Simulation summary

## MgN6 [Fddd]
PBEsol results
remark: doubtful: it relaxed to a cell whose proportions differ from the given one's by over 8%
calculated band gap E_g: 4.25 eV

## TlF, (010) film, about 9 Å thick
GW (G₀W₀@r²SCAN) results
calculated band gap E_g: 5.12 eV

## (10-10)-oriented Au5Cu surface [P-62m], 8.5 Å film
HSE06 results
calculated band gap E_g: 0.00 eV

## (010)-oriented Hg2ZnS3 surface [Cmc2_1], 7.0 Å film
HSEsol results
calculated band gap E_g: 1.97 eV

## Sr4Zn2N2AsP [Pm]
HSE06 results
calculated band gap E_g: 1.55 eV

## (110)-oriented Y2SbTe surface [P4/mmm], 12.2 Å film
HISS+SOC results
calculated band gap E_g: 0.00 eV

## Ca4MnHgO6 [C2/m]
r²SCAN50 results
calculated band gap E_g: 4.94 eV

## BeO [P6_3/m]
HSE06 results
calculated band gap E_g: 8.34 eV
observed: BeO (wurtzite, P63mc): band gap 10.59 eV

## KSrCaBiO5 [Imm2]
GW (G₀W₀@HSE06) results
calculated band gap E_g: 3.83 eV

## ordered ZrSb0.5P0.5 [P6_3/mmc]
r2SCAN results
calculated band gap E_g: 0.00 eV

## HgC4N2H4Br2 [C2/m]
HSE12s results
calculated band gap E_g: 3.49 eV

## rhombohedral perovskite LaGaO3
DD-RSH-CAM results
calculated band gap E_g: 6.75 eV
observed: LaGaO3 (orthorhombic perovskite, Pnma): band gap 4.4 eV

## (010)-oriented Mo3GeSi5 surface [Imm2], 9.6 Å film
WC results
calculated band gap E_g: 0.00 eV

## Mn2PtPd [Pmmm]
PBEsol+DMFT results
remark: not the ground state
calculated band gap E_g: 0.00 eV

## Au3Al2 [Pnma], (100) surface, 6.0 Å film
HSEsol results
calculated band gap E_g: 0.00 eV

## ZrTe5 [Cmcm]
sX-LDA results
calculated band gap E_g: 0.00 eV
observed: band gap 0.01 eV (orthorhombic Cmcm, single crystal, 2 K, magneto-optical transmission)

## (11-20)-oriented TiRhZn surface [P-3m1], 6.5 Å film
HSE06 results
calculated band gap E_g: 0.00 eV

## As7P5Te12 [Cm]
HSE12s results
calculated band gap E_g: 0.00 eV

## (100)-oriented HfSi2C3 surface [Imm2], 8.0 Å film
HSE06 results
calculated band gap E_g: 1.57 eV

## (100)-oriented Ga2STe2 surface [Imm2], 12.3 Å film
HSE06 results
calculated band gap E_g: 2.40 eV

## FrLiZnSe2 [I-4m2]
DD-r²SCANH results
calculated band gap E_g: 3.40 eV

## Ta2V2GaGe [C2/m]
r²SCAN+SOC results
calculated band gap E_g: 0.00 eV

## AgCdInSe3 [Cm], (010) surface, 8.5 Å film
PBEsol results
calculated band gap E_g: 1.09 eV

## (110)-oriented TaW5 surface [C2/m], 12.0 Å film
r2SCAN results
calculated band gap E_g: 0.00 eV

## (100)-oriented ordered AlP0.2Sb0.8 surface [I-4], 9.5 Å film
HSE06 results
calculated band gap E_g: 0.42 eV

## BaPb2F5I [P4/nmm], (100) surface, 9.0 Å film
HSE06 results
calculated band gap E_g: 3.84 eV

## TiCuGeSi [P4/nmm]
r²SCAN+rVV10 results
calculated band gap E_g: 0.00 eV

## RbKSb2S4 [C2]
r²SCAN+D3(BJ) results
calculated band gap E_g: 1.86 eV

## Pb6Se2SBr6 [C2/m]
rev-vdW-DF2 results
remark: doubtful: it relaxed to a cell whose proportions differ from the given one's by over 8%
calculated band gap E_g: 1.40 eV

## TiRh3In2 [P4/mmm]
HSE06 results
calculated band gap E_g: 0.00 eV

## Nb4Ru5Ir [P-1]
PBEsol results
calculated band gap E_g: 0.00 eV

## (010)-oriented BaYCuSe3 surface [P2_1/m], 4.1 Å film
r2SCAN results
calculated band gap E_g: 2.23 eV